GaAl2PAs2 [Imm2]; GFN1-xTB (tight binding); volume 22.1 Å³/atom
vacancy-ordered double perovskite Rb2SnBr6 [Fm-3m], +1% biaxial strain in the (110) plane; PET-OMat-S+D3(BJ) (machine-learned potential); volume 34.5 Å³/atom
Te<sub>2</sub>MoO<sub>9</sub> [Cmmm, #65]; DFT-PBE; volume 15.1 Å³/atom
Cu2Al2HfSnO8 [Imm2]; DFT-r2SCAN; volume 11.0 Å³/atom
zinc blende CdS [F-43m, #216]; DFT-PBEsol; volume 24.8 Å³/atom; vs experimental value: volume = 24.81 Å³/atom (diffraction)
MoSe3 [Imma]; vdW-DF-C09; volume 22.5 Å³/atom
Pb<sub>11</sub>Bi [Pmm2, #25], +1.6% uniaxial strain along [001]; SCAN; volume 30.7 Å³/atom
galena (PbS) [Fm-3m, #225]; DFT-PBEsol; volume 25.7 Å³/atom; vs experimental value: volume = 25.91 Å³/atom (150 K, diffraction)
ordered Cd<sub>0.25</sub>Zn<sub>0.25</sub>Hg<sub>0.5</sub>Te [P-42m, #111]; DFT-PBEsol; volume 32.8 Å³/atom
ordered Ga<sub>0.2</sub>Al<sub>0.8</sub>As [Imm2, #44], +1% uniaxial strain along [001]; PBE+D3(BJ); volume 23.0 Å³/atom
Sr2HfTiO6 [Amm2], started as Amm2; DFT-r2SCAN; volume 13.1 Å³/atom
rhombohedral perovskite KNbO<sub>3</sub>; DFT-PBE; volume 13.4 Å³/atom; vs experimental value: KNbO3 (P4mm): volume = 12.98 Å³/atom (diffraction)